Calculated properties

Formula  Symmetry  Case  Functional  Volume per atom [Å3/atom]  measured
Pt2In2B  Immm, No. 71  -  PBEsol  16.5  -
LiZn2GaS4  I-42m, No. 121  -  HSE06  19.9  -
CdSe  P63/mmc, No. 194  -  PBEsol  22.7  CdSe (P63mc): volume 28.05 Å³/atom (diffraction)
CaLaPt4  C2/m, No. 12  -  PBEsol  21.7  -
W2MoAl  P42/mmc  -  PET-OMAD-S (machine-learned potential)  15.1  -
Ba4Y3LuO10  Cm, No. 8  -  r2SCAN+D3(BJ)-ATM  18.3  -
GaAl3P3Sb  Cm  at 4 GPa  r2SCAN  21.5  -
SrZrPt2Zn2  P-3m1  -  PBEsol  20.2  -
In6N5As  P31m, No. 157  -  GAM  18.4  -
KHClI  Pm, No. 6  at p = 2 GPa  PBEsol+D3(BJ)  24.9  -
SrZn3In  I4mm, No. 107  -  PBEsol  21.4  -
Al4N3P  P3m1, No. 156  at p = 3 GPa  r2SCAN  12.2  -
MoSTe  R3m, No. 160  under biaxial strain of +1% in the (0001) plane  rev-vdW-DF2  21.4  -
TiTa3Zr2N6  R32, No. 155  -  r2SCAN  10.9  -
Al2PAs  Pmc21, No. 26  uniaxial [100] strain of +1.5%  PBEsol  21.8  -
Sn2GeSi  P-6m2  -  LDA  26.5  -
GaNH2  P3m1, No. 156  -  r2SCAN+D3(BJ)  10.2  -
Zr6InSi  Pm-3, No. 200  -  r2SCAN  21.3  -
Sn2Si2CGe3  Amm2  at 4 GPa  HSE12  20.4  -
YCu3P  I4mm, No. 107  -  LDA  14.4  -
Heusler-type Mn3Si  -  -  PET-OMat-S (machine-learned potential)  11.1  volume 11.71 Å³/atom (diffraction)
ZrGeO4  I41/a, No. 88  at p = 15 GPa  rigid-ion Morse (force field)  10.0  ZrGeO4 (I41/a) at ambient pressure: volume 10.41 Å³/atom (diffraction)
MgZn3TeSe3  Pm, No. 6  -  AM05  25.0  -
Cu2CdSnS2Se2  C2, No. 5  -  PBEsol  22.3  -
RbZnInBr6  P312, No. 149  -  r2SCAN+D3(BJ)+SOC  34.0  -
chalcostibite CuSbS2  Pnma  -  HSE06  21.0  volume 20.70 Å³/atom (diffraction)
Pb3Sn2S2Se3  R3m, No. 160  under biaxial strain of -1.5% in the (11-20) plane  HSE06  27.0  -
PbZnSSe  P63mc, No. 186  at p = 1 GPa  r2SCAN+rVV10  24.6  -
TiWMo2Si8  Pmmm, No. 47  -  PET-OMat-S (machine-learned potential)  13.7  -
CsLiSnBr4Cl2  C2, No. 5  under biaxial strain of -3% in the (001) plane  WC  33.8  -
CaMgO2  P4/nmm, No. 129  -  rigid-ion Morse (force field)  13.0  -
ScCo2CSi  Fmm2, No. 42  -  BLYP  11.7  -